PBEsol run on GeSnO3 (No. 221) finished: volume per atom = 12.8 A^3/atom
BLYP+D3(BJ) run on NaCl-type magnesium telluride finished: volume per atom = 25.3 A^3/atom [experimental value: MgTe (P63mc): volume 33.00 Å³/atom (diffraction)]
r2SCAN run on nickel chromate (No. 62) finished: net magnetization = 0.33 μ_B/atom
GLLB-SC run on Zn3S2Se (No. 156), (11-20) biaxial strain, ε = +1.2% finished: effective mass of electrons = 0.16 m_e